DFT results

Experiment gives AgZn (Pm-3m) a C11 of 101.9 GPa (ultrasonic pulse-echo data of Matsuo 1980). According to LDA, β′-AgZn (space group Pm3̄m) has a density of states N(E) averaged over approximately E_F ± 0.2 eV of 0.230 states/eV per atom, an average electron speed at the Fermi level of 14.54 10⁵ m/s, a Hill shear modulus of 27.43 GPa, a Young's modulus (Voigt–Reuss–Hill average) of 77.21 GPa, a stiffness matrix element C11 of 141.8 GPa and a stiffness matrix element C12 of 137.7 GPa. At the optB88-vdW level, Si₅C (space group I4̄m2) (+2% uniaxial strain along [001], other dimensions held) shows a density of states N(E) averaged over approximately E_F ± 0.2 eV of 0.025 states/eV per atom, a strain energy E_s of 4.168 meV/atom and an applied uniaxial stress (σ > 0 for tension) of 3.989 GPa. According to PBEsol, NiCuAl (space group Imm2) has a density of states N(E) averaged over approximately E_F ± 0.2 eV of 0.477 states/eV per atom and an average electron speed at the Fermi level of 6.167 10⁵ m/s. At the PBE level, WNb (space group Cmmm) (on the lattice of WMo) shows a density of states N(E) averaged over approximately E_F ± 0.2 eV of 0.571 states/eV per atom, an average electron speed at the Fermi level of 8.102 10⁵ m/s, a Hill shear modulus of 102.3 GPa, a Young's modulus (Voigt–Reuss–Hill average) of 275.2 GPa, a ν_VRH of 0.344 and a v_L (polycrystal) of 5.470 km/s. At the LDA level, PtNi₃Si₄ (space group R3) shows a density of states N(E) averaged over approximately E_F ± 0.2 eV of 0.371 states/eV per atom. According to PBEsol, MnFePdNi₅ (space group Immm) has a density of states N(E) averaged over approximately E_F ± 0.2 eV of 0.760 states/eV per atom, a spin polarisation in the vicinity of the Fermi level of -35.30 %, a Hill shear modulus of 105.8 GPa, a Young's modulus (Voigt–Reuss–Hill average) of 271.8 GPa, a largest on-site spin moment of 3.197 Bohr magnetons and a ν_VRH of 0.285. According to LDA (VWN), CoPd₂Si₆ (space group I4/mmm) (on the lattice of CoNi2Si6) has a density of states N(E) averaged over approximately E_F ± 0.2 eV of 0.113 states/eV per atom. According to PBEsol, W₄Ta₃ (space group I4mm) has a density of states N(E) averaged over approximately E_F ± 0.2 eV of 0.753 states/eV per atom. According to LDA, SrFe₂HfO₆ (space group R32) has a density of states N(E) averaged over approximately E_F ± 0.2 eV of 0.414 states/eV per atom, a spin polarisation in the vicinity of the Fermi level of -75.44 % and a largest on-site spin moment of 2.525 Bohr magnetons. According to r2SCAN, Au₂PdInSn₄ (space group P2/m) has a density of states N(E) averaged over approximately E_F ± 0.2 eV of 0.403 states/eV per atom. According to PBEsol, Hf₂Nb₃C₂N₃ (space group R3m) (at 6 GPa) has a density of states N(E) averaged over approximately E_F ± 0.2 eV of 0.310 states/eV per atom. According to revPBE, a two-dimensional structure of ordered Hf₀.₅Ti₀.₅Se₂ (remark: doubtful) has a density of states N(E) averaged over approximately E_F ± 0.2 eV of 0.148 states/eV per atom.